Compound, Symmetry, System, experimental value, Method, "Theoretical direct gap Eg,dir [eV]"
rhombohedral hafnium diselenide, R-3m, "2D sheet, 1 monolayer", "bulk HfSe2 (1T, P-3m1): smallest direct gap = 2.02 eV (reflectivity)", HSE06+D3, 2.273